{"compound": "GeHgRb₂Te₆Zn₂", "space_group": "No. 15", "system": "temperature: 300", "method": "r2SCAN", "lattice thermal conductivity along the c axis at 300 K (BTE, r2SCAN) [W m-1 K-1]": 0.21}
{"compound": "AcAl₂Mg₂", "space_group": "No. 139", "method": "PBEsol", "V/N [Å^3/atom]": 24.9}
{"compound": "CsNa₂Sb₃Sn₃", "space_group": "No. 156", "system": "temperature: 600, bands: hse06, carriers: electrons, doping: 19", "method": "strained cells' levels (r2SCAN, without spin-orbit coupling)", "electron DP constant [eV]": 1.5}
{"compound": "GaSbO4", "space_group": "Cmmm", "method": "HSE06", "calculated band gap E_g [eV]": 3.16}
{"compound": "Co₆GaNi₉", "space_group": "No. 187", "method": "phonons alone in PBEsol, with the spins held in order, at 300 K", "phonon-limited electrical resistivity at 300 K [uOhm cm]": 5.66, "mean free path of conduction electrons at 300 K limited by lattice vibrations alone [nm]": 30.2}
{"compound": "CuGe₃Si", "space_group": "No. 164", "method": "r2SCAN", "ρ [g cm⁻³]": 5.21, "formation energy with respect to competing phases [meV atom⁻¹]": 33, "energy of cohesion [eV/atom]": 4.02, "electronic density of states at the Fermi level N(E_F) [per eV per atom]": 0.08}
{"compound": "BrCsK₈(103) surface", "space_group": "No. 139", "method": "r2SCAN+rVV10", "remark": "perhaps lowered by a distortion", "surface energy [J m-2]": 0.16}
{"compound": "FNi₂O₄P", "space_group": "No. 14", "method": "r2SCAN", "heat of formation [eV/atom]": -1.95}
{"compound": "NaSe₄Y₃", "space_group": "No. 221", "method": "r2SCAN", "heat of formation [eV/atom]": -2.00}
{"compound": "BiInNaSb₃", "space_group": "No. 62", "system": "temperature: 600, bands: hse06, carriers: electrons, doping: 19", "method": "r2SCAN's bands fitted to HSE06's (with spin-orbit coupling)", "bandgap of the input band structure (HSE06 with SOC) [eV]": 0.39}
{"compound": "Ba₂Ir₂KLiO₉", "space_group": "No. 194", "method": "HSE06", "calculated band gap E_g [eV]": 2.16}
{"compound": "Sc3C4", "space_group": "P4/n", "method": "r2SCAN", "V/N [Å^3/atom]": 12.0}
{"compound": "Co₃O₉Pd₂", "space_group": "No. 2", "method": "r2SCAN", "ρ [g cm⁻³]": 6.73, "formation energy with respect to competing phases [meV atom⁻¹]": 40, "energy of cohesion [eV/atom]": 4.29}
{"compound": "Se₃Zr(001) surface", "space_group": "No. 11", "method": "r2SCAN+rVV10", "surface energy [J m-2]": 0.17}
{"compound": "Ca₃NdO₄", "space_group": "No. 221", "system": "compare: mixture", "method": "RPBE against the same mixture relaxed again", "RPBE formation energy with respect to the mixture of competing phases [meV atom⁻¹]": 94}
{"compound": "InS", "space_group": "No. 225", "method": "r2SCAN", "B_0 [GPa]": 66}
{"compound": "B₃FeNi₂", "space_group": "No. 63", "method": "r2SCAN", "magnetic moment [μB/atom]": 0.00}
{"compound": "CsGeH3", "space_group": "P21/m", "method": "r2SCAN+rVV10", "modulus of rigidity [GPa]": 6, "modulus of elasticity [GPa]": 15}
{"compound": "TlYTe4", "space_group": "P4/nmm", "method": "r2SCAN+rVV10", "modulus of rigidity [GPa]": 18, "modulus of elasticity [GPa]": 49}
{"compound": "C₃N₂Nb₂Ti₃", "space_group": "No. 164", "method": "r2SCAN with the coupling to phonons", "linear specific heat coefficient γ_el (r2SCAN, incl. any SOC correction) [mJ/(mol K²)]": 16.21}
{"compound": "NaTe₄V₂", "space_group": "No. 12", "method": "PBEsol", "ρ [g cm⁻³]": 6.10, "formation energy with respect to competing phases [meV atom⁻¹]": 2, "electronic density of states at the Fermi level N(E_F) [per eV per atom]": 0.55}
{"compound": "B₂C₈Sr", "space_group": "No. 15", "system": "temperature: 300", "method": "Boltzmann equation in r2SCAN", "direction-averaged lattice contribution to the thermal conductivity at 300 K from Boltzmann transport theory at the r2SCAN level [W m-1 K-1]": 51.43, "lowest directional κ_L at 300 K (r2SCAN) [W m-1 K-1]": 6.32, "κ_ph anisotropy (most conductive over least conductive direction) at T = 300 K in r2SCAN": 13.0, "mean phonon Γ/ω (r2SCAN, 300 K) [%]": 0.9, "Wigner coherence term as a fraction of the total lattice thermal conductivity at 300 K (r2SCAN, Boltzmann transport) [%]": 2.42}
{"compound": "ordered W₀.₅Mo₀.₅O₃", "space_group": "No. 146", "method": "HSE06", "calculated band gap E_g [eV]": 3.30}
{"compound": "orthorhombic Al₂Mo₃O₁₂(100) surface", "method": "r2SCAN", "ionization potential [eV]": 8.49}
{"compound": "IrZnGa2", "space_group": "P42nm", "system": "temperature: 600, bands: hse06, carriers: holes, doping: 19", "method": "strained cells' levels (r2SCAN, without spin-orbit coupling)", "deformation potential constant for holes [eV]": 2.0}
{"compound": "MnB", "space_group": "Cmcm", "method": "r2SCAN", "V/N [Å^3/atom]": 8.3, "experiment": "MnB (Pnma): volume = 8.58 Å³/atom (diffraction)"}
{"compound": "P2Se3", "space_group": "P21/c", "method": "r2SCAN+rVV10", "heat of formation [eV/atom]": -0.07}
{"compound": "BiNd₂", "space_group": "No. 139", "method": "r2SCAN+rVV10", "ρ [g cm⁻³]": 8.69, "formation energy with respect to competing phases [meV atom⁻¹]": -3, "electronic density of states at the Fermi level N(E_F) [per eV per atom]": 0.81}
{"compound": "Ba₂Nb₁₀O₃₂Ta₅", "space_group": "No. 1", "method": "r2SCAN", "V/N [Å^3/atom]": 12.8}
{"compound": "weberite-type O₇TaY₃", "space_group": "No. 20", "method": "r2SCAN", "lattice contribution to the thermal conductivity along a at 300 K (Boltzmann transport, r2SCAN functional) [W m-1 K-1]": 2.15, "component of the lattice thermal conductivity tensor along b at 300 K (DFT-r2SCAN, BTE) [W m-1 K-1]": 2.12, "lattice thermal conductivity along the c axis at 300 K (BTE, r2SCAN) [W m-1 K-1]": 3.16, "Λ_50 at 300 K (phonon BTE, r2SCAN) [nm]": 17.5, "lattice contribution to the thermal conductivity at 300 K (directional average, single isotope per element, r2SCAN + BTE) [W m-1 K-1]": 2.48, "four-phonon scattering fraction for heat-carrying modes at 300 K from the Boltzmann transport equation with r2SCAN [%]": 22.8}
{"compound": "Cs₄O₇Ti₂Tl₂", "space_group": "No. 14", "method": "r2SCAN", "V/N [Å^3/atom]": 25.3}
{"compound": "F₄Nb", "space_group": "No. 139", "method": "r2SCAN+rVV10", "ρ [g cm⁻³]": 4.28, "formation energy with respect to competing phases [meV atom⁻¹]": 20, "energy of cohesion [eV/atom]": 5.29, "experiment": "density = 4.01 g/cm³ (tetragonal, 298 K)"}